{"formula": "alpha-MnS", "sg": "Fm-3m", "xc": "MS2", "volume [Å³ per atom]": 17.1, "expt.": "volume = 17.82 Å³/atom (diffraction)"}
{"formula": "CuAl2O4", "sg": "Fd-3m", "xc": "HSE06+D3", "volume [Å³ per atom]": 9.2, "expt.": "volume = 9.40 Å³/atom (diffraction)"}
{"formula": "AlB2-type HfB2", "sg": "P6/mmm", "xc": "revPBE", "volume [Å³ per atom]": 10.1, "expt.": "volume = 9.90 Å³/atom (diffraction)"}
{"formula": "monoclinic CsBa2SnS4Cl", "sg": "P21/c", "xc": "r2SCAN+D3", "volume [Å³ per atom]": 30.8, "expt.": "volume = 30.44 Å³/atom (153 K, diffraction)"}
{"formula": "scheelite-type BaWO4", "sg": "I41/a", "xc": "PBE+U", "volume [Å³ per atom]": 17.4}
{"formula": "cotunnite (PbCl2)", "sg": "Pnma", "xc": "r2SCAN-L", "volume [Å³ per atom]": 26.6, "expt.": "volume = 25.91 Å³/atom (diffraction)"}
{"formula": "trigonal CaMg2Bi2", "sg": "P-3m1", "xc": "BLYP", "volume [Å³ per atom]": 32.0, "expt.": "volume = 29.76 Å³/atom (diffraction)"}
{"formula": "D022 VAl3", "xc": "PET-OMATPES (a learned potential that was trained on r2SCAN), at its own relaxed structure and not DFT's", "volume [Å³ per atom]": 14.4}
{"formula": "zinc-blende BeSe", "sg": "F-43m", "xc": "HSEsol", "volume [Å³ per atom]": 16.8}
{"formula": "beta-LiGaO2", "xc": "PBE+D3", "volume [Å³ per atom]": 10.8, "expt.": "volume = 10.75 Å³/atom (diffraction)"}
{"formula": "macedonite (PbTiO3)", "xc": "rVV10", "volume [Å³ per atom]": 13.6, "expt.": "volume = 12.62 Å³/atom (298 K, diffraction)"}
{"formula": "B2 RuAl", "xc": "HSE06+D3", "volume [Å³ per atom]": 12.6, "expt.": "volume = 13.39 Å³/atom (diffraction)"}
{"formula": "wurtzite MgTe", "sg": "P63mc", "xc": "PBEsol", "volume [Å³ per atom]": 33.4, "expt.": "volume = 32.42 Å³/atom (diffraction)"}
{"formula": "cubic Laves phase HfCo2", "xc": "PET-OMat (a learned potential that was trained on PBE), at its own relaxed structure and not DFT's", "volume [Å³ per atom]": 13.5, "expt.": "volume = 13.68 Å³/atom (diffraction)"}
{"formula": "gamma-Ag2WO4", "sg": "Fd-3m", "xc": "LAK", "volume [Å³ per atom]": 15.2}
{"formula": "monoclinic Cs2ZnGe3S8", "sg": "P21/c", "xc": "HSE06", "remark": "it relaxed far from the starting structure", "volume [Å³ per atom]": 30.3, "expt.": "volume = 27.55 Å³/atom (293 K, diffraction)"}